Computed values

crystal & space group & case & functional & result & observed \\
\hline
hausmannite (manganomanganic oxide) & - & Cr$_\text{Mn}$ defect (site 1 of 2), 1 in every 12 substituted & PBEsol & unit-cell parameter a 5.641 Å; cell parameter along the c axis 9.405 Å; doped-site bond distance d$_{avg}$, averaged over the 4 nearest neighbours 1.905 Å; relative change in volume per atom -0.615 % & - \\
BiSnSbTe$_4$ & - & two-dimensional (2D) nanosheet & PBEsol & unit-cell parameter a 4.320 Å; unit cell dimension b 7.502 Å; avg. NN distance r$_{NN}$ 3.028 Å; z$_{max}$ − z$_{min}$ of the atomic positions 11.11 Å; avg. distance from Bi to its 6 NNs 3.133 Å & - \\
YScN$_2$ & - & (11-20) thin film, around 8 Å in thickness & PBEsol & unit-cell parameter a 4.742 Å; unit cell dimension b 6.634 Å; avg. NN distance r$_{NN}$ 2.129 Å; z$_{max}$ − z$_{min}$ of the atomic positions 5.915 Å & - \\
orthorhombic tridymite (SiO2) & C2221 & - & PBEsol & unit-cell parameter a 5.001 Å; unit cell dimension b 8.877 Å; cell parameter along the c axis 8.315 Å; crystal density 2.162 g/cm3; avg. NN distance r$_{NN}$ 1.615 Å; shortest nearest-neighbor distance 1.610 Å & a = 5.034, b = 8.755, c = 8.212 Å (diffraction, on the paper's own axes), density = 2.26 g/cm³ (α-tridymite, natural mineral) \\
tellurium-I & - & Bi$_\text{Te}$ defect, biaxial ε$_∥$ = +1.2% on (0001), doping level 1/27 & PBE+D3(BJ) & unit-cell parameter a 4.367 Å; cell parameter along the c axis 5.904 Å; doped-site bond distance d$_{avg}$, averaged over the 2 nearest neighbours 2.990 Å; relative change in volume per atom -0.707 % & - \\
SiGe$_5$N$_8$ & I-4, tetragonal & - & r²SCAN & unit-cell parameter a 6.771 Å; cell parameter along the c axis 6.712 Å & - \\
ZnCdO$_2$ & P3m1, trigonal & - & PBE & unit-cell parameter a 3.443 Å; cell parameter along the c axis 5.702 Å; crystal density 5.951 g/cm3; avg. NN distance r$_{NN}$ 2.050 Å; shortest nearest-neighbor distance 1.969 Å & - \\
GeSiO$_4$ & P2$_1$, monoclinic & - & PBEsol & unit-cell parameter a 5.000 Å; unit cell dimension b 5.038 Å; cell parameter along the c axis 7.036 Å; crystal density 3.087 g/cm3; avg. NN distance r$_{NN}$ 1.665 Å; conventional unit cell angle β 90.21 degrees & - \\